Crystal  Symmetry  System  experimental value  Functional  Remark  Highest zone-center phonon frequency [cm-1]
rhombohedral Ga₃Al₅As₈  R3m  -  -  r²SCAN  without LO-TO splitting  390
tetragonal Li₂TlGaTe₄  I4̄  uniaxial strain ∥ [001]: +1%  -  GGA-PBEsol  without LO-TO splitting  345
cubic AuSnSb  F4̄3m  -  -  HSE  without LO-TO splitting  92
SrScInSnO6  R3  -  -  r²SCAN  without LO-TO splitting  664
CuH2N  P-421m  -  -  r2SCAN+D3(BJ)  without LO-TO splitting  3386
CSi3  P-6m2  -  -  GGA-PBEsol  without LO-TO splitting  746
ZrTe  P4/nmm  +1.2% biaxial strain in the (001) plane  -  LDA  without LO-TO splitting  184
orthorhombic SnCGeSi₅  Pmm2  shear strain of +4.5% between the [001] and [010] directions  -  GGA-PBEsol  without LO-TO splitting  672
ThCr2Si2-type LaCo₂P₂  I4/mmm  at p = 4 GPa  LaCo2P2 (I4/mmm) at ambient pressure: highest zone-centre phonon 347.6 cm⁻¹ (single crystal, Raman)  MACE-MPA-0 (machine-learned potential)  without LO-TO splitting  351
tetragonal KNa₂BiO₄  I4̄2m  -  -  PET-OMAD-S (machine-learned potential)  without LO-TO splitting  599
trigonal Ta₄CN  P3̄m1  -  -  BEEF-vdW  without LO-TO splitting  641
chalcopyrite copper gallium selenide  -  (100)-plane biaxial strain: +0.5%  unstrained CuGaSe2 (I-42d): highest zone-centre phonon 257 cm⁻¹ (polarised infrared reflectivity)  GGA-PBEsol  without LO-TO splitting  243
orthorhombic BaZnO₂ (barium zincate)  Cmcm  (010)-plane biaxial strain: -1%  -  GGA-PBEsol  without LO-TO splitting  642
monoclinic WTi₂S₂Se₄  Cm  -  -  rVV10  without LO-TO splitting  369
Y6Pd2LiHg3  I4mm  -  -  MACE-MPA-0 (machine-learned potential)  without LO-TO splitting  275
orthorhombic K₂VCl₃F  Immm  -  -  r²SCAN  not the ground state; without LO-TO splitting  421